When tetragonal stannous fluoride ((001) in-plane biaxial strain of +1%) is calculated with PBEsol, the strain normal to the (001) plane is -0.518 %. We ran PBE on TiHfSr2O6 (space group P4/mmm) (remark: doubtful) and found that its hole mass (harmonic mean over directions) is 1.395 m_e. When Al2AsSb (space group P3m1) is calculated with PET-OMAD-S+D3(BJ) (machine-learned potential), the bulk modulus is 62 GPa. We ran PBE on Sr2Ti2Sb2OF2 (space group I4/mmm) (+0.5% biaxial strain in the (001) plane) and found that its lattice constant a is 4.132 Å, its lattice constant c is 21.18 Å, its density is 5.221 g/cm³, its mean distance to the nearest neighbour is 2.443 Å, its shortest distance from F to its first shell of neighbours is 2.502 Å and its longest distance from F to its first shell of neighbours is 2.502 Å. In the lab, unstrained Sr2Ti2Sb2OF2 (I4/mmm) shows a = 4.109 Å. When NbTa3Li2Ag2O12 (space group R3) is calculated with SevenNet-0 (machine-learned potential), the energy of formation is -2.3 eV/atom. When NbTaSb2 (space group Cc) is calculated with PBEsol, the volume is 21 Å³/atom. When ZnCdSe2 (space group R3m) (+4.5% biaxial strain parallel to (0001), zero out-of-plane strain) is calculated with PBEsol (remark: without LO-TO splitting), the top optical phonon is 193 cm-1. When a sheet of ScSbSeTe2 is calculated with vdW-DF-cx, the lowest optical phonon at the zone centre (negative if imaginary) is 56.34 cm⁻¹. We ran PBEsol on a sheet of GeS (-1.2% biaxial strain in its plane) and found that its ionization energy is 4.4 eV. We ran SevenNet-0 (machine-learned potential) on TaScBa2O6 (space group P4/mmm) and found that its elastic constant C44 is 83.47 GPa. When Pd2Ni2GeSi3 (space group Pm) (-0.75% uniaxial strain along [001]) is calculated with PBE, the lattice constant a is 5.479 Å, the lattice constant b is 3.463 Å, the lattice constant c is 5.919 Å, the density is 7.202 g/cm³, the mean distance to the nearest neighbour is 2.355 Å and the shortest distance from Ge to its first shell of neighbours is 2.419 Å. We ran PBEsol on trirutile magnesium tantalate and found that its volume is 11 Å³/atom. In experiments on it, the volume is 11.38 Å³/atom (diffraction). We ran PET-OMat-S (machine-learned potential) on TiTaO4 (space group P-421m) and found that its volume is 11 Å³/atom. When Rh2LaGe2 (space group I4/mmm) is calculated with LDA, the volume is 18 Å³/atom. We ran PBEsol on a sheet of BiSbS3 and found that its ionization energy is 6.3 eV. When CoY2O4 (space group Cmce) is calculated with PBE+U, the largest spin moment on one atom is 2.610 μB.